DFT results

With DFT-PBEsol, we obtain for palmierite-type Ba3Nb2O8 a lowest optical phonon at the zone centre (negative if imaginary) of -60.17 cm⁻¹.

Calculations on orthorhombic iron monoaluminide (FeAl) (No. 74) (+3% (001) biaxial strain) with hybrid DFT (HSE06) (remark: doubtful: it relaxed to a cell whose proportions differ from the given one's by over 8%) yield a theoretical band gap of 0.00 eV. Experiment gives unstrained FeAl (Pm-3m) a band gap of 0 eV (metallic, no gap).

Calculations on tetragonal gold arsenide AuAs (No. 129) (cell parameters taken from InAs) with hybrid DFT (HSE06) yield a theoretical band gap of 0.00 eV.

With DFT-PBEsol, we obtain for monoclinic Ba3SrAu2O4I2 (No. 8) a mean electronic relative permittivity of 4.241 and a long-wavelength refractive index (mean over directions) of 2.059.

With DFT (r2SCAN), we obtain for orthorhombic zinc cadmium telluride Zn2CdTe3 (No. 36) a volume of 30.6 Å³/atom.

With DFT-PBEsol, we obtain for monoclinic potassium thiogallate (KGaS2) (No. 15) a mean electronic relative permittivity of 4.003 and a long-wavelength refractive index (mean over directions) of 2.001.

Calculations on CuBC4N4 (P-43m) (-1.6% biaxial strain in the (001) plane) with hybrid DFT (HSE06) yield a theoretical smallest direct gap of 4.960 eV.

Calculations on Ir4N (Pm-3m) with DFT-PBEsol yield a density of states within about 0.2 eV of the Fermi level of 1.394 states/eV per atom, a shear modulus (Hill average) of 75.78 GPa, a Young's modulus (Hill average) of 211.5 GPa, an elastic constant C11 of 527.1 GPa, an elastic constant C12 of 243.1 GPa and an elastic constant C44 of 48.40 GPa.

Calculations on rhombohedral SnCd3S2Se2 (No. 160) with PET-MAD-S 1.6 (machine-learned potential) yield a bulk modulus of 66 GPa.

Calculations on hexagonal iron(II) sulfide (FeS) (No. 194) with hybrid DFT (HSE06) yield an energy of formation of -0.07 eV/atom. In experiments on FeS (α, iron-rich pyrrhotite), the formation enthalpy is -100 kJ/mol, or -0.5182 eV/atom.

With PBE0, we obtain for orthorhombic sodium silver chloride Na2AgCl3 (No. 71) (+2% (001) biaxial strain) a lowest optical phonon at the zone centre (negative if imaginary) of 48.80 cm⁻¹.

With DFT (r2SCAN), we obtain for CaIrGaAl (R3m) an energy of formation of -0.68 eV/atom.